How well do first-principles methods describe L21 NdCu2In?

### Lattice constant a
| source | value | notes |
|---|---|---|
| PBEsol | 6.65 Å | calculated |
| expt. | 6.736 Å | diffraction |
| expt. | 6.735 Å | MnCu2Al type |

### Volume
| source | value | notes |
|---|---|---|
| PET-OMat-S (machine-learned potential) | 19.31 Å³/atom | calculated |
| PBEsol | 18.38 Å³/atom | calculated |
| r2SCAN | 19.14 Å³/atom | calculated |
| expt. | 19.10 Å³/atom | diffraction |